Computed values

radium strontium tantalum nitride RaSrTa$_{4}$N$_{8}$ (#162) / r2SCAN / average volume per atom: 17.2 A^3/atom
barium gold oxide BaAu$_{2}$O$_{4}$ (#88) / r2SCAN / average volume per atom: 15.4 A^3/atom; vs experimental value: volume 15.14 Å³/atom (diffraction)
tungsten cobalt boride W$_{2}$CoB$_{2}$ (#71) / r2SCAN / average volume per atom: 10.2 A^3/atom; vs experimental value: volume 10.26 Å³/atom (diffraction)
ZnAlAsSe (#160) / r2SCAN+rVV10 / average volume per atom: 22.5 A^3/atom
SrZrGe$_{2}$O$_{7}$ (#14) / HSE06 / average volume per atom: 14.3 A^3/atom
magnesium palladium fluoride MgPdF$_{6}$ (#148) / PBE0 / average volume per atom: 12.6 A^3/atom; vs experimental value: volume 12.06 Å³/atom (diffraction)
Nd8Cr7RuO24 (P-1) / r2SCAN+U / average volume per atom: 11.7 A^3/atom
KCOF$_{3}$ (#14) / r2SCAN+rVV10 / average volume per atom: 13.2 A^3/atom
NbOCl$_{2}$ (#71), non-spin-polarized / r2SCAN / average volume per atom: 22.7 A^3/atom
Hf$_{2}$InC MAX phase / PBEsol / average volume per atom: 17.2 A^3/atom
Ga4O2(BO4)(BO3) (Pmn21) / r2SCAN / average volume per atom: 11.2 A^3/atom
Sr$_{4}$Ca$_{3}$HgCo$_{4}$(PO$_{4}$)$_{8}$ (#1) / r2SCAN+U / average volume per atom: 12.6 A^3/atom